Simulation summary

[HSE] Be₄B [P4/nmm]: unit-cell edge length a = 3.339 angstrom, unit-cell parameter c = 7.005 angstrom [expt.: a = 3.365, c = 7.05 Å (tetragonal)]
[r2SCAN+D4] ZnTe [F-43m]: unit-cell edge length a = 6.089 angstrom [expt.: a = 6.09 Å (zincblende, 300 K)]
[rVV10] Na₂ZnGe₂Se₆ [I4/mcm]: unit-cell edge length a = 7.844 angstrom, unit-cell parameter c = 19.091 angstrom [expt.: a = 7.757, c = 18.734 Å (293 K, diffraction)]
[GGA-PBEsol] orthorhombic PdGe: unit-cell edge length a = 5.747 angstrom, lattice parameter b = 3.549 angstrom, unit-cell parameter c = 6.209 angstrom [expt.: a = 5.782, b = 3.481, c = 6.259 Å (diffraction, on the paper's own axes)]